DFT results

compound & space group & case & theory & remark & net magnetic moment μ [μB/atom] & experiment \\
\hline
V3Si5C8 & No. 156 & - & PBEsol & doubtful: the cells may be in different spin or electronic states, so their differences needn't come from the stated change & 0.01 & - \\
Mn4CoAl5 & No. 123 & - & WC & - & 0.93 & - \\
Fe3Ni5 & No. 166 & ε_biax = +1.6% in the (0001) plane & PBEsol & - & 1.35 & - \\
Mn3FeSn2F12 & No. 5 & - & PBE0 & - & 1.06 & - \\
FeMnSe3 & No. 11 & - & r²SCAN & - & 1.01 & - \\
PuAl3 & Pm-3m & +1.5% biaxial strain in the (001) plane & HSE06 & - & 0.00 & - \\
Pu2Co & P-62m & +3.6% biaxial strain in the (0001) plane & r²SCAN & doubtful: it relaxed to a cell whose proportions differ from the given one's by over 8% & 3.57 & - \\
MgTaCo2 & Fm-3m & on the lattice of MgZrCo2 & r²SCAN & - & 0.25 & - \\
CoNiCu & P3m1 & - & r2SCAN-L & - & 0.74 & - \\
Ba2FeGaO5 & Ima2 & - & r²SCAN & - & 0.00 & - \\
BaCo6As2 & No. 123 & - & HSE06 & - & 1.22 & - \\
Ti2VS3Se3 & No. 8 & at the lattice parameters of Mo2VS3Se3 & rev-vdW-DF2 & - & 0.11 & - \\
Ni7Sn & No. 187 & - & HSE06 & - & 0.63 & - \\
CrAu5 & Cmmm & -1.2% uniaxial strain along [010] & r²SCAN & - & 0.74 & - \\
Co4Pd3 & No. 139 & - & r²SCAN & - & 1.21 & - \\
RuNiF6 & No. 148 & at the lattice parameters of FeNiF6 & PBEsol & - & 0.50 & - \\
Mn3Pt & No. 223 & 120° spin configuration & PBEsol & - & 0.00 & - \\
CeZnCd & P-62m & - & rMS-RPBEl & doubtful & 0.32 & - \\
Hf2Ti2Cr3N7 & No. 160 & 3 GPa & r²SCAN & doubtful & 0.43 & - \\
LaCrGe3 & P63/mmc & - & PBE & - & 0.26 & saturation moment per atom = 0.25 μB (hexagonal) \\
MgScTi4Co6 & No. 139 & 5 GPa & MS0 & - & 0.28 & - \\
Rb2MgMnF6 & No. 123 & ε_biax = +1% in the (001) plane & PBEsol+U & not the ground state & 0.50 & - \\
MgMn3SeTe3 & No. 38 & - & GAM & not the ground state & 1.88 & - \\
FeSbO4 & No. 109 & - & MVS & - & 0.00 & - \\
C4H8CuN2O4 & No. 14 & 6 GPa & PBEsol+D3(BJ) & - & 0.05 & - \\
Co7Pd2 & P-31m & - & r²SCAN & - & 1.53 & - \\
CrMoN2 & Cm & on the lattice of CrNbN2 & PBEsol & - & 0.00 & - \\
LuNiF5 & No. 15 & - & HSE06 & - & 0.29 & - \\
SnVMoS6 & No. 156 & 1 GPa & WC & - & 0.12 & - \\
PrSCl & No. 129 & [110], [001] shear strain component = +2.4% & TASK & - & 0.67 & - \\
LaNiO3 & No. 127 & - & WC & - & 0.08 & - \\
Ca2NiO4 & I4/mmm & spins alternating (110) planes & HSE06 & - & 0.00 & - \\